Simulation summary

HSE06+D3(BJ) run on orthorhombic C6H9FO4 (space group P2_12_12_1, No. 19) finished: average volume per atom = 9 Å^3/atom; vs experimental value: volume 8.98 Å³/atom (150 K, diffraction)
DFT-HSE06 run on monoclinic Hg2Cs2Te3 (space group C2/m, No. 12), [100]–[010] shear strain: +1.5% finished: average nearest-neighbor distance = 3.086 Å, min. Te–1NN distance = 2.823 Å, distance from tellurium to the furthest atom in its first coordination sphere = 3.045 Å
DFT-r2SCAN run on trigonal Mg6SSeTe4 (space group P3m1, No. 156), [0001]–[11-20] shear strain: +2.25% finished: hole eff. mass (directional harmonic avg.) = 0.611 mₑ, strain energy Es = 0.603 meV per atom, shear stress = 0.283 GPa
mBEEF run on tetragonal Co4Y2Si3P (space group P4mm, No. 99), +2% uniaxial deformation along [110] finished: average DOS within approximately ±0.2 eV of the Fermi level = 0.463 states/eV per atom, spin polarization around the Fermi energy = 34.14 %, maximum site-projected spin moment = 0.683 μB
PET-OMat-S (machine-learned potential) run on tetragonal Pd6ScTe (space group P4/mmm, No. 123) finished: lowest zone-centre optic mode frequency (negative when imaginary) = 60.19 cm^-1
DFT-HSE06 run on tetragonal BaZrO3 (barium zirconium oxide) (space group I4/mcm, No. 140), [100]–[001] shear strain: +6.75% finished: calculated Eg = 4.5 eV; vs experimental value: unstrained BaZrO3 (cubic perovskite, Pm-3m): band gap 5.3 eV
MACE-MPA-0 (machine-learned potential) run on cubic Ir12FeMn3 (space group Im-3m, No. 229) finished: formation energy from the elements = -0.2 eV per atom
DFT-PBEsol run on trigonal TiTa2Hf3N6 (space group P3m1, No. 156) finished: mass per unit volume = 13.31 g/cm³, average nearest-neighbor distance = 2.185 Å, a = 3.029 Å, length of lattice vector c = 16.16 Å, ⟨d⟩ from the Ti site to its 6 NNs = 2.156 Å
PET-OMat-S (machine-learned potential) run on rhombohedral CdNi2AgSc4 (space group R-3m, No. 166), cell parameters taken from Sc4AgNi2Zn finished: shear modulus (VRH average) = 25.13 GPa, VRH Young's modulus = 69.78 GPa, elastic stiffness coefficient c11 = 143.8 GPa, elastic stiffness coefficient c12 = 88.32 GPa, elastic stiffness coefficient c13 = 80.55 GPa, elastic stiffness coefficient c33 = 150.0 GPa
r²SCANh run on orthorhombic Sn4Se3Te (space group Cmmm, No. 65), -1.2% biaxial strain parallel to (010) finished: calculated Eg = 0.2 eV
SevenNet-l3i5 (machine-learned potential) run on monoclinic SnSrP2O8 (space group C2/m, No. 12) finished: formation energy from the elements = -2.4 eV per atom
r²SCAN+rVV10 run on rhombohedral InB4N2P3 (space group R3m, No. 160) finished: a = 2.899 Å, length of lattice vector c = 46.09 Å, mass per unit volume = 4.142 g/cm³, average nearest-neighbor distance = 1.814 Å
HSE06+D3(BJ) run on orthorhombic ZrSe3 (zirconium triselenide) (space group Cmcm, No. 63), under an applied pressure of 1 GPa finished: calculated Eg = 0.9 eV; vs experimental value: ZrSe3 (ZrSe3 type, P21/m) at ambient pressure: optical gap 1.2 eV (optical absorption)
DFT-PBEsol run on rhombohedral MnCu2Pt2 (space group R-3m, No. 166) (remark: not the ground state) finished: formation energy from the elements = 0.1 eV per atom
DFT-PBEsol run on monoclinic WPSe5 (space group C2/c, No. 15) finished: formation energy from the elements = 0.0 eV per atom
SevenNet-0 (machine-learned potential) run on orthorhombic Ni4Ir3 (space group Imm2, No. 44) finished: formation energy from the elements = 0.1 eV per atom